DFT results

Within HSE06, rhombohedral bismuth iron oxide (space group No. 161) (-2% isotropic strain within the (101̄0) plane) is found to have a V/N of 12.3 A^3/atom. In the lab, unstrained BiFeO3 (R3c) shows a volume of 12.48 Å³/atom (diffraction).
Within r²SCAN, Ga7NAs6 (space group R3m) (on the lattice of In7NAs6) is found to have a mean nearest-neighbour (NN) spacing of 2.506 Å and a mean first-shell distance at the Ga site of 2.580 Å.
ordered Mg₀.₅Zn₀.₅O (space group No. 164) ([0001] axis strained uniaxially by +1%) was studied in r²SCAN, where its ⟨ε_⊥⟩ equals -0.227 %.
Within PBEsol, K₂O₆RuTi (space group No. 225) is found to have a V/N of 11.5 A^3/atom.
Within WC, BiNbTiV (space group No. 139) (remark: doubtful: it includes the strain energy of another functional's geometry) is found to have a ΔH_mix relative to Ti₂VBi (P4/mmm) and Nb₂VBi (P4/mmm) of -2.933 meV per atom.
Within evGW0@r²SCAN, Ga2Al2PAs3 (space group Amm2) (on the lattice of Ga2Al2PSb3) is found to have a calculated band-gap energy of 0.93 eV.
Within r²SCAN, Ba₂ClCuO₂ (space group No. 166) is found to have a calculated minimum direct band gap of 2.619 eV.
CdPb₃SSe₂Te (space group No. 38) was studied in r²SCAN, where its ρ equals 7.289 g/cm³, its mean nearest-neighbour (NN) spacing equals 2.814 Å, its a equals 6.006 Å, its lattice parameter b equals 8.766 Å, its cell length c equals 9.101 Å and its average distance from the Pb site to its 4 nearest neighbors equals 2.987 Å.
Within HISS, Cu₂S₄SiSr (space group No. 121) is found to have a calculated minimum direct band gap of 3.080 eV, a harmonic mean of the directional hole effective masses of 0.691 m0, a VRH shear modulus G of 23.08 GPa, an aggregate Young's modulus Y (VRH) of 61.56 GPa, an elastic stiffness constant C11 of 107.5 GPa and an elastic stiffness constant C12 of 68.40 GPa. Measurements on Cu2S4SiSr (P31) find a smallest direct gap of 3.4 eV (powder, diffuse reflectance).
Within MS2, C₂Ir (space group No. 71) (using the IrB₂ cell parameters) is found to have a near-Fermi-level density of states (DOS, window half-width ≈ 0.4 eV) of 0.494 states/eV per atom.
Within PBEsol, Zn2GaNO2 (space group Cmc21) is found to have a bulk modulus B_0 of 154 GPa.
MgPd₆Y (space group No. 123) was studied in HSE06, where its calculated band-gap energy equals 0.00 eV.
Within LDA, Al₃CoPd₂ (space group No. 123) is found to have a net magnetic moment μ of 0.05 μ_B/atom.
Within HSE06, AgAl₆MgZn₄ (space group No. 12) is found to have a bulk modulus B_0 of 75 GPa.
Ca₂LaLu (space group No. 99) was studied in PET-OMat-S (machine-learned potential), where its frequency of the lowest Γ-point optical mode (negative values denote imaginary frequencies) equals 76.51 1/cm.
Within MACE-MPA-0 (machine-learned potential), W2Nb2GeSi7 (space group P4mm) is found to have a bulk modulus B_0 of 225 GPa.
Within PBEsol, GaNiTa (space group No. 189) is found to have a calculated band-gap energy of 0.00 eV.
Within r²SCAN, Mg₄S₅Sr (space group No. 12) is found to have an average high-frequency dielectric constant of 4.885 and a zero-frequency electronic refractive index (directional average) of 2.210.
Hg₃Mg₃Se₅Te (space group No. 156) was studied in MACE-MPA-0 (machine-learned potential), where its V/N equals 30.3 A^3/atom.
Within PET-OMat-S (machine-learned potential), Sc2TiPd3 (space group P2/m) is found to have a V/N of 17.6 A^3/atom.
Nb3CuAu2Zn6 (space group Cmmm) was studied in HSE06, where its V/N equals 15.5 A^3/atom.
Within r²SCAN, ordered Sn₀.₂₅Si₀.₇₅ (space group No. 44) is found to have an a of 4.026 Å, a lattice parameter b of 13.29 Å, a cell length c of 6.994 Å, a ρ of 3.603 g/cm³, a mean nearest-neighbour (NN) spacing of 2.419 Å and a Si–neighbour distance averaged over the 4 closest atoms of 2.445 Å.
InRhRuSn (space group No. 216) was studied in HISS, where its elastic stiffness constant C44 equals 68.70 GPa, its isotropic Poisson ratio (VRH) equals 0.344, its longitudinal sound velocity v_l (polycrystalline) equals 5.043 km/s, its transverse sound velocity v_t of the polycrystalline aggregate equals 2.457 km/s and its elastic Debye temperature θ_D equals 325.9 K.
Within PET-MAD-S 1.6 (machine-learned potential), AgCdY₂ (space group No. 123) is found to have a V/N of 24.9 A^3/atom.
Within PBEsol, Ga₂NSb (space group No. 115) is found to have a ρ of 6.105 g/cm³, a mean nearest-neighbour (NN) spacing of 2.247 Å, an a of 3.705 Å, a cell length c of 10.90 Å and an average distance from the Sb site to its 4 nearest neighbors of 2.593 Å.
Within LDA, Cd₂PbSTe₃Zn (space group No. 38) is found to have a V/N of 28.1 A^3/atom.
AgAu₂Y₃ (space group No. 123) was studied in r²SCAN, where its near-Fermi-level density of states (DOS, window half-width ≈ 0.2 eV) equals 0.541 states/eV per atom, its polarization-averaged intraband plasma energy equals 5.139 eV, its basal-plane Drude plasma energy ħω_p equals 5.203 eV, its bare c-axis plasma frequency ω_p,c equals 5.008 eV, its product of resistivity and electron mean free path, averaged over directions equals 12.74 10⁻¹⁶ Ω m² and its ab-plane ρ × λ equals 12.45 10⁻¹⁶ Ω m².
ordered Sr₂.₅Ca₀.₅Ag₂Zn (space group No. 12) was studied in HSE06, where its near-Fermi-level density of states (DOS, window half-width ≈ 0.4 eV) equals 0.688 states/eV per atom.
BiKTe₂ (space group No. 166) was studied in HSE06, where its calculated band-gap energy equals 1.61 eV.
ordered Ba₀.₇₅Ca₀.₂₅Se (space group No. 65) was studied in PET-OMAD-S (machine-learned potential), where its VRH shear modulus G equals 23.16 GPa, its aggregate Young's modulus Y (VRH) equals 58.38 GPa, its isotropic Poisson ratio (VRH) equals 0.260, its longitudinal sound velocity v_l (polycrystalline) equals 3.837 km/s, its transverse sound velocity v_t of the polycrystalline aggregate equals 2.184 km/s and its elastic Debye temperature θ_D equals 225.7 K.
Within r²SCAN, CaSb₂V (space group No. 160) is found to have a net magnetic moment μ of 0.45 μ_B/atom.
TaC (space group P-62m) was studied in rSCAN, where its near-Fermi-level density of states (DOS, window half-width ≈ 0.4 eV) equals 0.503 states/eV per atom.